Computed values

At the r²SCAN level, Rb2Ni5Se5 (No. 87) shows an energy of formation of -0.58 eV per atom.
At the GGA-PBE level, Cs3LiPb4 (No. 160) shows a volume of 53.1 Å³ per atom.
According to r2SCAN+U, CoPdF6 (No. 148) has a density of 4.80 g/cm³ and an energy above competing phases of -33 meV/atom.
At the r2SCAN+rVV10 level, W2O5Cl2 (No. 15) shows a shear modulus of 25 GPa and a Young's modulus of 64 GPa.
At the LDA against the same mixture level, Pt2GaI7 (I41) (compare: mixture) shows an energy in LDA above the mixture of its competing phases of 100 meV per atom.
According to GGA-PBE, hexagonal NiSe (No. 194) has a computed band gap of 0.00 eV.
At the r²SCAN level, CeRuSi (No. 129) shows a net moment of 0.42 μB per atom.
At the r2SCAN+rVV10 level, Rb2AgAuCl6 (No. 12) shows a volume of 27.3 Å³ per atom.
According to r²SCAN, CaMnIrO6 (No. 163) has a density of 5.79 g/cm³, an energy above competing phases of -5 meV/atom and a cohesive energy of 5.07 eV/atom.
According to r2SCAN+U, RbFeCl4 (No. 121) has a volume of 33.9 Å³ per atom. Experiment gives RbFeCl4 (Pnma) a volume of 31.08 Å³/atom (293 K, diffraction).
According to r²SCAN, B2 NaCl has a volume of 20.7 Å³ per atom. As measured, NaCl (Fm-3m) has a volume of 22.19 Å³/atom (diffraction).
According to HSE06+D3, KSn2Cl5 (No. 140) has a computed least direct gap of 3.80 eV, a density of 3.57 g/cm³ and an energy above competing phases of -12 meV/atom.
At the the RPA on formation and cohesion (on PBEsol's orbitals) level, Rh2As (Fm-3m) shows a cohesive energy by the RPA of 5.00 eV per atom.
According to GGA-PBE, NiCl2 (No. 227) has a largest atomic moment of 1.48 μB, a magnetisation of 0.38 T and a lead of parallel spins over the best other order of 5 meV per magnetic atom. Experiment gives NiCl2 (CdCl2 type, R-3m) an ordered moment of 2.11 μB (for Ni).
At the r2SCAN with spin-orbit coupling, self-consistent level, K2ReBr2Cl4 (No. 139) shows a self-consistent anisotropy constant K in r2SCAN of -0.66 MJ/m³ and a self-consistent anisotropy energy per magnetic atom in r2SCAN of -1.002 meV.
At the r2SCAN+U level, MnF3 (C2/m) shows a computed band gap of 2.39 eV.